In the lab, BiMn2O5 (Pbam) shows a bulk modulus of 138 GPa (synchrotron powder XRD in diamond anvil cell). According to RPBE, Reuss's bound, as under hydrostatic pressure, mullite-type BiMn2O5 has a bulk modulus of 101 GPa.
At the PBE0 level, ZrAu2 (space group I4/mmm) shows a volume of 18.7 Å³/atom.
According to HSE06, ReB4 (space group P63/mmc) has a bulk modulus of 336 GPa.
When CeNiC2 (Amm2) is measured, the ordered moment is 0.25 μB (orthorhombic CeNiC2 type, for Ce, neutron diffraction). According to BEEF-vdW, CeNiC2 (space group Amm2) has a spin moment of Ce of 0.78 μB.